Computed values

TaVN2 (Imm2); PBE; atomic volume: 9.9 Å3/atom
Al2Ir (P4/mmm); vdW-DF-C09; atomic volume: 17.2 Å3/atom
Mo3NbS8 (P-6m2); GFN1-xTB (tight binding) (remark: doubtful: it relaxed to a cell whose proportions differ from the given one's by over 8%); atomic volume: 17.4 Å3/atom
Mo3ReS8 (Imm2), +1% biaxial strain in the (001) plane; GFN1-xTB (tight binding) (remark: doubtful: it relaxed to a cell whose proportions differ from the given one's by over 8%); atomic volume: 18.0 Å3/atom
SiGe5P8 (Pm); PBEsol; atomic volume: 22.3 Å3/atom
galena (PbS); r2SCAN+rVV10; atomic volume: 26.2 Å3/atom; vs expt.: volume = 25.91 Å³/atom (150 K, diffraction)
CrS4Ta (Cmmm); MACE-MPA-0 (machine-learned potential); atomic volume: 19.2 Å3/atom
TlSe-type InTe2Tl, -1% biaxial strain in the (110) plane; LDA; atomic volume: 29.8 Å3/atom; vs expt.: unstrained InTe2Tl (I4/mcm): volume = 32.38 Å³/atom (diffraction)
C2GdHoPd8 (P6/mmm); PBE+U; atomic volume: 16.1 Å3/atom
As2AuGaZn (P2/m); PBE; atomic volume: 20.7 Å3/atom
As2Ga3P (P3m1), P3m1 order with 33% unlike pairs; PBE; atomic volume: 22.7 Å3/atom
BaFe2O8P2 (P-1); SevenNet-l3i5 (machine-learned potential) (remark: doubtful); atomic volume: 13.0 Å3/atom
Ag2LaLi (P4/mmm), -0.8% uniaxial strain along [110]; PET-OMAD-S (machine-learned potential); atomic volume: 22.9 Å3/atom
Sn2SiGeO8 (Pmmm), -1% biaxial strain in the (001) plane; rigid-ion Morse (force field); atomic volume: 10.3 Å3/atom
Mo2S3 (P21/m); GFN1-xTB (tight binding) (remark: doubtful: it relaxed to a cell whose proportions differ from the given one's by over 8%); atomic volume: 18.8 Å3/atom; vs expt.: volume = 16.48 Å³/atom (diffraction)
CsCl-type RuSi (Pm-3m); LDA; atomic volume: 12.2 Å3/atom
beta-quartz O2Si; PBE+D3; atomic volume: 13.9 Å3/atom; vs expt.: volume = 13.23 Å³/atom (diffraction)
HfMoTi2O8 (Cmmm); r2SCAN; atomic volume: 11.2 Å3/atom
GeScGaTe4 (R3m); LDA; atomic volume: 26.8 Å3/atom
TiVO4 (Cmmm), -1.6% biaxial strain in the (100) plane; PBEsol; atomic volume: 9.8 Å3/atom
Bi2LaLiO7 (I-4m2); LDA; atomic volume: 14.5 Å3/atom
BeHg2Mg2Te5 (R3m); PBEsol+D3(BJ); atomic volume: 30.2 Å3/atom
Cr2O5Si (Cmc21); PBE+U; atomic volume: 12.3 Å3/atom
CdHgAsCl (P3m1); AM05; atomic volume: 30.2 Å3/atom